InO3Y [Cm, No. 8] by r2SCAN+D3(BJ)-ATM (remark: doubtful) -> hole mass (harmonic mean over directions) 3.668 m_e
ordered Mg0.25Hg0.25Zn0.5Te [R3m, No. 160] by PBEsol -> hole mass (harmonic mean over directions) 0.161 m_e, shear modulus (Hill average) 16.44 GPa, Young's modulus (Hill average) 43.77 GPa, elastic constant C11 66.92 GPa, elastic constant C12 33.26 GPa
ordered Ba2AuAs0.5P0.5 [P2/m, No. 10] by r2SCAN (remark: doubtful) -> hole mass (harmonic mean over directions) 1.059 m_e
Mg2Rb2SnTe4 [C2/m, No. 12] by PBEsol -> hole mass (harmonic mean over directions) 0.641 m_e, shear modulus (Hill average) 11.84 GPa, Young's modulus (Hill average) 29.83 GPa, Poisson's ratio (Hill average) 0.260, longitudinal speed of sound in a polycrystal 2.860 km/s
AlNaPo2 [I4/mcm, No. 140] by r2SCAN+D3(BJ)-ATM (remark: doubtful) -> hole mass (harmonic mean over directions) 0.420 m_e
Al7As2Sb5 [R3m, No. 160] by LDA -> hole mass (harmonic mean over directions) 0.202 m_e
P2Zn [I4_122, No. 98] by LDA -> hole mass (harmonic mean over directions) 0.248 m_e; vs measured: P2Zn (P21/c): hole mass = 4.27 m_e (along a, exciton reflectivity and transmission spectra)
ordered Ga2S2Te0.5Se0.5 [Imm2, No. 44] by LDA (remark: doubtful) -> hole mass (harmonic mean over directions) 0.545 m_e